| Formula | Space group | lab value | Theory | Remark | Result |
|---|---|---|---|---|---|
| InAl3As2Sb2 | Pm | - | LMBJ | - | directionally averaged hole effective mass (harmonic mean) 0.257 m_0 |
| Ba3HfTi2O9 | P-3m1 | - | LDA | - | directionally averaged hole effective mass (harmonic mean) 1.196 m_0 |
| Ga1 K1 S2 | No. 140 | - | r2SCAN | - | directionally averaged hole effective mass (harmonic mean) 0.947 m_0 |
| As1 Bi2 K4 P1 Sr4 | No. 107 | - | optB88-vdW | doubtful | directionally averaged hole effective mass (harmonic mean) 1.236 m_0 |
| N2 Si1 Zn1 | No. 166 | - | mBJ | - | directionally averaged hole effective mass (harmonic mean) 0.735 m_0 |
| Ag2MgGeSe2Te2 | C2 | - | r2SCAN+SOC | - | directionally averaged hole effective mass (harmonic mean) 0.202 m_0 |
| Hg2 Mg2 S1 Se3 | No. 156 | - | PBEsol | - | directionally averaged hole effective mass (harmonic mean) 0.188 m_0 |
| Ca2 H2 Te1 | No. 139 | - | PBEsol | - | directionally averaged hole effective mass (harmonic mean) 0.490 m_0; arithmetic mean of the Voigt and Reuss shear moduli 29.65 GPa; E$_{Hill}$ 73.22 GPa; C11 114.4 GPa; C12 15.47 GPa |
| K1 N3 | No. 166 | - | r2SCAN | - | directionally averaged hole effective mass (harmonic mean) 2.339 m_0 |
| H4 Hf2 S3 Se1 | No. 8 | - | r2SCAN+D3(BJ) | doubtful | directionally averaged hole effective mass (harmonic mean) 0.359 m_0 |
| Sr4TeSe3 | R-3m | - | LDA | - | directionally averaged hole effective mass (harmonic mean) 0.445 m_0 |
| Al3 Ga3 S3 Se2 Te1 | No. 157 | - | r2SCAN+D3(BJ) | - | directionally averaged hole effective mass (harmonic mean) 0.514 m_0; highest Gamma-point phonon wavenumber of the calculated cell 427.2 cm^-1; GaAlTeS–GaAlSeS mixing energy (P3m1 endmembers as reference) -1.438 meV/atom |
| Mg1 Pb4 S2 Se1 Te2 | No. 12 | - | PBEsol | - | directionally averaged hole effective mass (harmonic mean) 0.166 m_0; arithmetic mean of the Voigt and Reuss shear moduli 24.03 GPa; E$_{Hill}$ 62.22 GPa; highest Gamma-point phonon wavenumber of the calculated cell 230.6 cm^-1; VRH Poisson's ratio 0.295; longitudinal sound speed in the polycrystalline material 3.310 km s⁻¹ |
| Al1 Ba2 Nb1 O6 | No. 225 | - | LDA | doubtful | directionally averaged hole effective mass (harmonic mean) 1.145 m_0 |
| Mg5 S2 Se2 Te1 | No. 160 | - | r2SCAN+D3(BJ) | - | directionally averaged hole effective mass (harmonic mean) 0.505 m_0 |
| La1 O8 Si2 Ta1 | No. 119 | - | r2SCAN | - | directionally averaged hole effective mass (harmonic mean) 1.249 m_0 |
| Cd1 O3 Sn1 | No. 11 | - | WC | doubtful | directionally averaged hole effective mass (harmonic mean) 0.750 m_0 |
| Ga1 Pt2 Sb1 Zr2 | No. 122 | - | GLLB-SC | - | directionally averaged hole effective mass (harmonic mean) 0.491 m_0 |
| As1 Li2 Nb1 O6 | No. 148 | - | PBEsol | - | directionally averaged hole effective mass (harmonic mean) 2.003 m_0; arithmetic mean of the Voigt and Reuss shear moduli 121.5 GPa; E$_{Hill}$ 292.0 GPa; C11 315.4 GPa; C12 57.37 GPa |
| In4AlSb3As2 | Imm2 | - | TASK | - | directionally averaged hole effective mass (harmonic mean) 0.106 m_0 |
| Ca2 Cr1 O6 Sb1 | No. 12 | Ca2 Cr1 O6 Sb1 (P21/c): ordered moment = 2.6 μB (for Cr, low-temperature neutron powder diffraction) | r2SCAN | - | directionally averaged hole effective mass (harmonic mean) 2.288 m_0; arithmetic mean of the Voigt and Reuss shear moduli 87.85 GPa; E$_{Hill}$ 226.2 GPa; largest local magnetic moment (spin contribution) 2.549 μ_B; VRH Poisson's ratio 0.288; longitudinal sound speed in the polycrystalline material 7.645 km s⁻¹ |
| SrH2PbO2Cl2 | Cm | - | HSE03 | - | directionally averaged hole effective mass (harmonic mean) 1.751 m_0; arithmetic mean of the Voigt and Reuss shear moduli 11.04 GPa; E$_{Hill}$ 29.19 GPa; highest Gamma-point phonon wavenumber of the calculated cell 3823 cm^-1; VRH Poisson's ratio 0.323; longitudinal sound speed in the polycrystalline material 3.048 km s⁻¹ |
| Mg6 Se1 Te5 | No. 146 | - | vdW-DF3-opt2 | - | directionally averaged hole effective mass (harmonic mean) 0.483 m_0 |
| O2 Sc2 Se1 | No. 164 | - | r2SCAN+rVV10 | - | directionally averaged hole effective mass (harmonic mean) 0.490 m_0 |
| Al4 S3 Se3 | No. 1 | - | r2SCAN | - | directionally averaged hole effective mass (harmonic mean) 1.236 m_0; highest Gamma-point phonon wavenumber of the calculated cell 446.4 cm^-1; Al$_{2}$Se$_{3}$–Al$_{2}$S$_{3}$ mixing energy (Cc endmembers as reference) 5.448 meV/atom |
| Ba1 O8 Sr1 W2 | No. 82 | - | PBEsol | - | directionally averaged hole effective mass (harmonic mean) 2.592 m_0; arithmetic mean of the Voigt and Reuss shear moduli 28.45 GPa; E$_{Hill}$ 74.69 GPa; highest Gamma-point phonon wavenumber of the calculated cell 920.0 cm^-1; BaWO$_{4}$–SrWO$_{4}$ mixing energy (I41/a endmembers as reference) 8.730 meV/atom; VRH Poisson's ratio 0.312 |
| Y2ScInN4 | Cmmm | - | r2SCAN | - | directionally averaged hole effective mass (harmonic mean) 0.420 m_0 |
| O6 Sc1 Sn2 Ta1 | No. 38 | - | TASK | - | directionally averaged hole effective mass (harmonic mean) 0.652 m_0 |
| I1 K2 O6 Y1 | No. 225 | - | TASK | doubtful | directionally averaged hole effective mass (harmonic mean) 1.945 m_0 |
| Mg3 S2 Se4 Zn3 | No. 8 | - | r2SCAN | doubtful | directionally averaged hole effective mass (harmonic mean) 0.490 m_0 |
| Ba1 Bi2 O3 S3 | No. 8 | - | r2SCAN | doubtful | directionally averaged hole effective mass (harmonic mean) 1.947 m_0 |
| Mo1 Nb2 O8 | No. 1 | - | LDA | - | directionally averaged hole effective mass (harmonic mean) 2.187 m_0 |